Computed values

- trigonal bismuth telluride (Bi<sub>8</sub>Te<sub>7</sub>) (P-3m1): r2SCAN+rVV10 volume 35 Å³/atom
- monoclinic Pd<sub>8</sub>Ge<sub>2</sub>Si (C2/m): r²SCAN volume 15 Å³/atom
- GaAlTe2 (P-6m2): r²SCAN volume 32 Å³/atom
- double perovskite WMgBa<sub>2</sub>O<sub>6</sub> (Fm-3m): r2SCAN+rVV10 volume 13 Å³/atom; vs measured: volume = 13.32 Å³/atom (diffraction)
- tetragonal Sc-Ni-Pt compound Sc<sub>4</sub>NiPt<sub>2</sub> (I4/mmm): r²SCAN volume 18 Å³/atom
- hexagonal YEuSi<sub>4</sub>N<sub>7</sub> (P6<sub>3</sub>mc): r²SCAN volume 12 Å³/atom
- CdP2 (P-3m1): r2SCAN+D4 volume 22 Å³/atom; vs measured: CdP2 (Pna21): volume = 23.07 Å³/atom (diffraction)
- Mg2Ga5 (I4/mmm): r²SCAN volume 19 Å³/atom
- orthorhombic zinc iron fluoride (ZnFeF<sub>4</sub>) (Cmmm): r2SCAN+U volume 12 Å³/atom
- orthorhombic cadmium beryllium oxide (Cd<sub>3</sub>BeO<sub>4</sub>) (Pmn2<sub>1</sub>): r²SCAN volume 13 Å³/atom
- orthorhombic Nb<sub>3</sub>SiTe<sub>6</sub> (Pnma): r2SCAN+rVV10 volume 26 Å³/atom; vs measured: volume = 25.47 Å³/atom (diffraction)
- orthorhombic perovskite InBiO<sub>3</sub> (Pna2<sub>1</sub>): r2SCANh volume 14 Å³/atom; vs measured: volume = 13.99 Å³/atom (diffraction)
- monoclinic Sr<sub>4</sub>GeN<sub>4</sub> (C2/c): r2SCAN+rVV10 volume 18 Å³/atom
- monoclinic Zr-Cu compound ZrCu (Cm): r²SCAN volume 17 Å³/atom
- SnNb5Se8 (C2/m): r²SCAN volume 21 Å³/atom
- trigonal barium magnesium antimonide (BaMg<sub>2</sub>Sb<sub>2</sub>) (P-3m1): HSE volume 32 Å³/atom; vs measured: volume = 31.92 Å³/atom (diffraction)
- tetragonal In<sub>2</sub>LiPS<sub>2</sub> (I-4m2): r2SCAN+rVV10 volume 23 Å³/atom
- NaCl-type BaPo: r²SCAN volume 47 Å³/atom
- orthorhombic WSeS (Pnma): r2SCAN+rVV10 volume 20 Å³/atom
- rhombohedral Sn<sub>4</sub>GeTe<sub>4</sub>Se (R3m): r2SCAN+rVV10 volume 30 Å³/atom
- 27R-SiC (R3m): r²SCAN volume 10 Å³/atom; vs measured: volume = 10.34 Å³/atom (27-layer polytype, diffraction)
- rhombohedral molybdenum oxide (Mo<sub>2</sub>O<sub>3</sub>) (R-3c): r²SCAN volume 10 Å³/atom
- monoclinic Mg<sub>2</sub>GeSiN<sub>4</sub> (Pc): r2SCAN+rVV10 volume 11 Å³/atom
- Gd2PdAs2 (P63/mmc): r²SCAN volume 23 Å³/atom